copper cadmium oxide Cu₂CdO₄ in I4₁/a, biaxial ε_∥ = +1.5%, (001) plane; SCAN0; calculated smallest valence-to-conduction band gap at the same k-point: 2.729 eV
Mg₃SiS₂F₆ in P-3m1; HSE06+D3; calculated smallest valence-to-conduction band gap at the same k-point: 4.934 eV
C₃₀H₁₈ in P2₁/c, under 6 GPa pressure; GW (G₀W₀@r²SCAN); calculated smallest valence-to-conduction band gap at the same k-point: 3.454 eV
lanthanum tantalum sulfide La₃TaS₇ in Cmcm, biaxial ε_∥ = +1%, (001) plane; DFT-HSE06; calculated smallest valence-to-conduction band gap at the same k-point: 2.000 eV; elastic strain energy: 1.869 meV atom⁻¹; average in-plane normal stress (+ tensile, − compressive): 1.312 GPa
CBr₂Se₄ in Pna2₁; DSH; calculated smallest valence-to-conduction band gap at the same k-point: 3.101 eV
zinc aluminate spinel, shear strain of +4.5% between the [001] and [110] directions; MN12-SX; calculated smallest valence-to-conduction band gap at the same k-point: 5.771 eV
Cd₅OTe₄ in I-4m2, under 1.5 GPa pressure; DFT-HSE06; calculated smallest valence-to-conduction band gap at the same k-point: 1.363 eV
beta-mercury sulfide; DFT-HSE06; calculated smallest valence-to-conduction band gap at the same k-point: 0.376 eV [experimental value: HgS (F-43m): optical gap = 0.54 eV (film, absorption edge from transmission and reflection)]
SbGaBr6 in R-3; DFT (LDA); calculated smallest valence-to-conduction band gap at the same k-point: 1.554 eV
ScIn₅B₂N₈ in P3m1; DFT-HSE06; calculated smallest valence-to-conduction band gap at the same k-point: 1.213 eV; hole effective mass (harmonic mean over directions): 0.455 m0
C₇H₈N₄Te in P2₁, biaxial ε_∥ = -3%, (010) plane; rVV10; calculated smallest valence-to-conduction band gap at the same k-point: 1.358 eV
lanthanum aluminum gallium oxide La₂AlGaO₆ in R-3; HSE12s; calculated smallest valence-to-conduction band gap at the same k-point: 6.126 eV; median optical excitation energy: 10.81 eV